First-principles data

| crystal | space group | case | observed | functional | calculated direct gap Eg,dir [eV] |
|---|---|---|---|---|---|
| AlSc2In3N6 | P3m1 | - | - | HSE06 | 2.855 |
| Lu2ZnTiO6 | R-3 | - | - | B1WC | 4.723 |
| Ac2SeSBr2 | P-4m2 | +1% biaxial strain in the (001) plane | - | HLE17 | 3.993 |
| Ti2Ge5C7 | R3m | on the lattice of Ti2Si5C7 | - | TASK | 1.967 |
| α-quartz GeO2 | P3121 | +4.5% shear strain between [1-100] and [11-20] | unstrained GeO2 (hexagonal, quartz type, P3121): band gap = 6.6 eV | GW (G₀W₀@r2SCAN) | 6.509 |
| AgTlSe2O8 | C2/m, No. 12 | - | - | HSE06 | 1.787 |
| LaScO3 | R3c | - | LaScO3 (Pnma): band gap = 6.0 eV (onset of optical conductivity) | PBEsol | 4.194 |
| Sr2Hf3O8 | C2/m | at 3 GPa | - | HSE06 | 6.201 |